Calculated properties

We ran DFT-PBEsol on KZnSb (P-6m2) (+3% biaxial strain in the (0001) plane) and found that its lattice constant a is 4.622 Å, its lattice constant c is 5.261 Å, its density is 3.859 g/cm³, its mean distance to the nearest neighbour is 3.028 Å, its shortest distance from Sb to its first shell of neighbours is 2.669 Å and its longest distance from Sb to its first shell of neighbours is 2.669 Å. When A15 Ti3Ir is calculated with DFT-PBEsol, the lattice constant a is 4.954 Å, the density is 9.174 g/cm³ and the mean distance to the nearest neighbour is 2.550 Å. Experimentally, it has a = 5.008 Å (A15). We ran DFT-PBEsol on β-cristobalite silicon(IV) oxide (I-42d) (under 8 GPa) and found that its lattice constant a is 4.356 Å, its lattice constant c is 7.396 Å, its density is 2.843 g/cm³, its mean distance to the nearest neighbour is 1.619 Å, its shortest distance from Si to its first shell of neighbours is 1.619 Å and its longest distance from Si to its first shell of neighbours is 1.619 Å. Measurements on SiO2 (α) at ambient pressure find a density of 2.6 g/cm³. Measurements on SiO2 (β-cristobalite, I-42d) at ambient pressure find a = 5.07, c = 7.17 Å. When iridium(IV) oxide (IrO2) (P42/mnm) (under 6 GPa) is calculated with DFT-PBEsol, the lattice constant a is 4.435 Å, the lattice constant c is 3.144 Å, the density is 12.04 g/cm³, the mean distance to the nearest neighbour is 1.939 Å, the shortest distance from O to its first shell of neighbours is 1.939 Å and the longest distance from O to its first shell of neighbours is 1.976 Å. In the lab, IrO2 (rutile, P42/mnm) at ambient pressure shows a = 4.49, c = 3.14 Å. In the lab, IrO2 (tetragonal, P42/mnm) at ambient pressure shows a density of 11.66 g/cm³. We ran DFT-PBEsol on half-Heusler lithium zinc nitride and found that its lattice constant a is 4.848 Å, its density is 5.031 g/cm³ and its mean distance to the nearest neighbour is 2.099 Å. In the lab, it shows a = 4.877 Å (fluorite type) and a density of 4.61 g/cm³ (antifluorite type). When wurtzite boron monophosphide is calculated with DFT-r2SCAN, the lattice constant a is 3.188 Å, the lattice constant c is 5.290 Å, the density is 2.981 g/cm³, the mean distance to the nearest neighbour is 1.957 Å and the shortest distance from B to another atom is 1.957 Å. Measurements on BP (cubic, F-43m) find a density of 2.97 g/cm³ (theoretical density). When L11 PtCu (under 20 GPa) is calculated with DFT-PBEsol, the lattice constant a is 2.644 Å, the lattice constant c is 12.35 Å, the density is 17.23 g/cm³, the mean distance to the nearest neighbour is 2.563 Å, the shortest distance from Pt to its first shell of neighbours is 2.563 Å and the longest distance from Pt to its first shell of neighbours is 2.644 Å. Experimentally, PtCu (L1_1 (rhombohedral, ordered), R-3m) at ambient pressure has a = 2.7, c = 12.9 Å. Experimentally, PtCu (hongshiite, R-3m) at ambient pressure has a density of 15.75 g/cm³. We ran DFT-PBEsol on Heusler ZrPd2Al (Fm-3m) and found that its lattice constant a is 6.385 Å, its density is 8.448 g/cm³ and its mean distance to the nearest neighbour is 2.765 Å. In the lab, it shows a = 6.394 Å (polycrystal, powder X-ray diffraction).